According to SevenNet-0 (machine-learned potential), Ti$_4$TeO$_3$ (P-6m2) has a cell volume per atom of 12.5 Å3/atom. At the PBE level, InGaAs$_2$ (P3m1) (biaxial ε$_∥$ = -1.5%, (11-20) plane) shows a cell volume per atom of 26.2 Å3/atom. At the PET-OMat-S (machine-learned potential) level, Al$_4$Ga$_3$Sb$_5$As$_2$ (R3m) shows a cell volume per atom of 28.4 Å3/atom. At the rSCAN level, rock-salt CaO shows a cell volume per atom of 13.8 Å3/atom. Measurements on CaO (Fm-3m) find a volume of 13.94 Å³/atom (298 K, diffraction). According to r²SCAN, MgCu$_4$S$_5$ (I-4) has a cell volume per atom of 18.3 Å3/atom. At the PBE level, Mo$_3$Ni$_2$Si$_{10}$ (I4/mmm) shows a cell volume per atom of 14.7 Å3/atom. According to SevenNet-0 (machine-learned potential), MgCd$_2$CoO$_4$ (P3m1) (remark: not the ground state) has a cell volume per atom of 14.5 Å3/atom. According to rev-vdW-DF2, SnGe$_3$Te$_4$ (Pm) has a cell volume per atom of 29.1 Å3/atom. At the PBE+D3(BJ) level, Al2AsP (P-6m2) shows a cell volume per atom of 24.3 Å3/atom. According to WC, Cu2O (Pn-3m) has a cell volume per atom of 12.8 Å3/atom. Measurements on Cu2O (Pn-3m) find a volume of 12.97 Å³/atom (diffraction). According to MACE-MPA-0 (machine-learned potential), alpha-BeSO$_4$ has a cell volume per atom of 12.4 Å3/atom. Experimentally, it has a volume of 11.59 Å³/atom (diffraction). At the LDA level, HfSSe (P3m1) shows a cell volume per atom of 22.0 Å3/atom. At the r²SCAN level, ZrCo$_3$B$_2$ (P6/mmm) shows a cell volume per atom of 10.1 Å3/atom. Experimentally, it has a volume of 10.39 Å³/atom (diffraction). At the PET-OMAD-S (machine-learned potential) level, BaTiO3 (Amm2) (+1% biaxial strain in the (001) plane) shows a cell volume per atom of 13.0 Å3/atom. Experiment gives unstrained BaTiO3 (Amm2) a volume of 12.85 Å³/atom (diffraction). At the vdW-DF2 level, cubic GaSb (biaxial ε$_∥$ = +4.5%, (001) plane) shows a cell volume per atom of 35.5 Å3/atom. According to rigid-ion Morse (force field), Zn$_2$ZrTiO$_6$ (R-3) (R-3-type order, 100% pairs of dissimilar atoms) has a cell volume per atom of 11.1 Å3/atom.